sulvanite-type Cu3TaTe4: theory against experiment

Lattice constant a. Calculations give 5.863 Å with PBEsol, 6.012 Å with PBE and 5.961 Å with r2SCAN. Measurements give 5.93 Å (X-ray diffraction) and 5.928 Å (powder, X-ray diffraction).